Computed values

Within MACE-MPA-0 (machine-learned potential), zinc-blende AlAs (F-43m) (at 2 GPa) is found to have a volume of 22.9 Å³ per atom. Experiment gives AlAs (F-43m) at ambient pressure a volume of 22.67 Å³/atom (diffraction).

Within DFT (PBE), indium monoantimonide-I is found to have a volume of 36.3 Å³ per atom. Measurements on InSb (F-43m) find a volume of 33.85 Å³/atom (diffraction).

Within EAM (force field), AlCuTi (I4mm) (remark: doubtful: it relaxed to a cell whose proportions differ from the given one's by over 8%) is found to have a volume of 15.6 Å³ per atom.

Within DFT (PBEsol), ZnMgO₂ (R-3m) (biaxially strained by +1.5% in the (11-20) plane) is found to have a volume of 9.7 Å³ per atom.

β-cobalt monoaluminide was studied in WC, where its volume equals 11.3 Å³ per atom.

Ga₃Ti (P4/mmm) was studied in MACE-MPA-0 (machine-learned potential), where its volume equals 17.3 Å³ per atom. When Ga3Ti (I4/mmm) is measured, the volume is 15.75 Å³/atom (diffraction).

Within PBE+D3(BJ), 2H-stannic sulfide (P-3m1) (biaxially strained by -0.8% in the (0001) plane) is found to have a volume of 22.2 Å³ per atom.

Ga₂Li₃ (R-3m) was studied in DFT (PBEsol), where its volume equals 14.6 Å³ per atom. In experiments on Ga2Li3 (R-3m), the volume is 15.30 Å³/atom (diffraction).

thallium fluorosilicate (Tl₂SiF₆) (Fm-3m) was studied in SevenNet-0 (machine-learned potential), where its volume equals 18.0 Å³ per atom.

aluminium antimonide (AlSb) (F-43m) was studied in SevenNet-0 (machine-learned potential), where its volume equals 30.2 Å³ per atom. In experiments on AlSb (F-43m), the volume is 28.86 Å³/atom (diffraction).

Within DFT (PBEsol), Al₃Pt₂ (P-3m1) (ε_[0001] = +0.5%, uniaxial) is found to have a volume of 15.9 Å³ per atom.

rock-salt CaTe (Fm-3m) (at 1.5 GPa) was studied in DFT (LDA), where its volume equals 29.3 Å³ per atom. Experiment gives CaTe (Fm-3m) at ambient pressure a volume of 31.93 Å³/atom (diffraction).

Within PET-OMAD-S (machine-learned potential), antifluorite dimagnesium stannide (under 1 GPa) is found to have a volume of 25.0 Å³ per atom. In experiments on Mg2Sn (Fm-3m) at ambient pressure, the volume is 25.80 Å³/atom (diffraction).

InBNAs (R3m) was studied in PET-OMat-S (machine-learned potential), where its volume equals 13.8 Å³ per atom.

MgCNi3 (Pm-3m) (-3% biaxial strain in the (001) plane) was studied in DFT (PBEsol), where its volume equals 10.3 Å³ per atom.

L12 scandium trialuminide (Pm-3m) (biaxially strained by -3% in the (110) plane) was studied in DFT (LDA), where its volume equals 15.7 Å³ per atom.

Within AM05, HfZrBSi (P4/mmm) is found to have a volume of 16.4 Å³ per atom.

PbSnNb₆ (Pm-3) was studied in DFT (PBEsol), where its volume equals 18.4 Å³ per atom.

Within DFT (PBEsol), Nb₂TaTi (P4mm) is found to have a volume of 17.2 Å³ per atom.

sodium yttrium sulfide (NaYS₂) (R-3m) was studied in PET-OMAD-S (machine-learned potential), where its volume equals 22.1 Å³ per atom. In experiments on NaYS2 (R-3m), the volume is 22.49 Å³/atom (302 K, diffraction).

Within DFT (PBEsol), rock-salt CaS (Fm-3m) (at 2 GPa) is found to have a volume of 21.7 Å³ per atom. Measurements on CaS (Fm-3m) at ambient pressure find a volume of 23.03 Å³/atom (diffraction).

PdRb₂F₆ (Fm-3m) was studied in PET-MAD-S 1.6 (machine-learned potential), where its volume equals 17.2 Å³ per atom. Measurements on PdRb2F6 (Fm-3m) find a volume of 17.48 Å³/atom (diffraction).

Within PET-MAD-S 1.6 (machine-learned potential), ZnBeS₂ (R3m) is found to have a volume of 17.0 Å³ per atom.

rock-salt magnesium selenide (Fm-3m) was studied in DFT (LDA), where its volume equals 19.6 Å³ per atom.

Within revPBE, aluminium (Al) (Fm-3m) (ε_[110] = +1%, uniaxial) is found to have a volume of 16.4 Å³ per atom. Measurements on unstrained Al (Fm-3m) find a volume of 16.60 Å³/atom (diffraction).

AuCu3-type Pt₃Y was studied in DFT (LDA), where its volume equals 16.4 Å³ per atom. Measurements on it find a volume of 16.84 Å³/atom (diffraction).

IrCu (P4/mmm) was studied in MACE-MPA-0 (machine-learned potential), where its volume equals 13.3 Å³ per atom.

potassium tetrafluoridobromate(III) (KBrF₄) (I4/mcm) was studied in optB88-vdW, where its volume equals 17.7 Å³ per atom. In experiments on it, the volume is 17.63 Å³/atom (diffraction).

α′-Ag3In (Pm-3m) was studied in DFT (r2SCAN), where its volume equals 18.3 Å³ per atom. Experiment gives it a volume of 17.79 Å³/atom (diffraction).

γ-titanium monoaluminide (P4/mmm) (biaxially strained by -3% in the (001) plane) was studied in optB88-vdW, where its volume equals 15.6 Å³ per atom.

double perovskite AgCs₂AsBr₆ was studied in revTPSS, where its volume equals 32.9 Å³ per atom.

GaSc₂N₃ (P-3m1) was studied in PET-OMat-S+D3(BJ) (machine-learned potential), where its volume equals 10.7 Å³ per atom.